crystal; symmetry; case; lab value; theory; result
cesium gold iodide (Cs₅Au₄I); #123; -; -; DFT-r2SCAN; cell volume per atom 41.1 Å³/atom
cesium mercury bromide (Cs₃HgBr₅); #62; -; volume = 40.47 Å³/atom (diffraction); r2SCAN+rVV10; cell volume per atom 39.6 Å³/atom
Fe2PoBr8; C2/m; -; -; r2SCAN+U+rVV10; unsigned on-site spin magnetic moment (Fe, w/ SOC) 3.49 μ_B
N₂H₁₀In₂B₂P₄O₁₈; #2; -; -; DFT-r2SCAN; incompressibility 64 GPa
AuCa₂GeSi₂; #69; -; -; DFT-r2SCAN; "reflectivity at 450 nm 47 %; reflectivity at 550 nm 44 %; reflectivity at 633 nm 42 %; reflectivity at 650 nm 42 %"
Ca₂Rh₂InSn₃ intermetallic; #8; -; -; DFT-r2SCAN; incompressibility 76 GPa
calcium cobalt boride (CaCoB₁₄); #74; -; -; DFT-r2SCAN; "convex hull distance ΔE_hull 76 meV atom⁻¹; atomization energy per atom 6.01 eV/atom; volumetric mass density 3.28 g/cc"
Zr₂P₃O₁₂; #167; -; -; DFT-r2SCAN; "d ln μ/d ln V of the magnetic moment μ 0.12; modulus of hydrostatic compression 75.2 GPa"
francium lead antimonide (FrPbSb); #12; 121Sb Mössbauer effect; -; r2SCAN+rVV10; "Sb IS vs. InSb -0.45 mm/s; Sb Mössbauer quadrupole coupling constant e²qQ 6.28 mm/s; electric field gradient Vzz at Sb -14.3 ×10²¹ V/m²; (Vxx − Vyy)/Vzz at the Sb site 0.12"
Ca₃PBr₃; #214; -; -; DFT-HSE06; "calculated smallest valence-to-conduction band separation at the same k-point 2.93 eV; calculated band gap including spin-orbit coupling 2.88 eV"
SrIrBN; P4/nmm; -; -; DFT-r2SCAN; cell volume per atom 14.3 Å³/atom
Sc₂MgHg intermetallic; #225; -; -; DFT-r2SCAN; "shortest Sc–Hg bond length 3.05 Å; shortest Sc–Mg bond length 3.05 Å"